When HfZr$_{2}$Se$_{6}$ (C2/m) is calculated with SevenNet-l3i5+D3(BJ) (machine-learned potential) (remark: without LO-TO splitting), the highest optical phonon frequency at Γ is 256 cm^-1.
We ran DFT-PBE on A7 Sb (-1% biaxial strain in the (0001) plane) (remark: without LO-TO splitting) and found that its highest optical phonon frequency at Γ is 148 cm^-1. Experiment gives unstrained Sb (R-3m) a highest zone-centre phonon of 155.8 cm⁻¹ (single crystal, 7 K, femtosecond pump-probe reflectivity).
When InGa$_{7}$P$_{5}$As$_{3}$ (Cm) is calculated with MACE-MPA-0 (machine-learned potential) (remark: without LO-TO splitting), the highest optical phonon frequency at Γ is 357 cm^-1.
When CsAg$_{2}$I$_{3}$ (Cmcm) is calculated with DFT-PBEsol (remark: without LO-TO splitting), the highest optical phonon frequency at Γ is 153 cm^-1.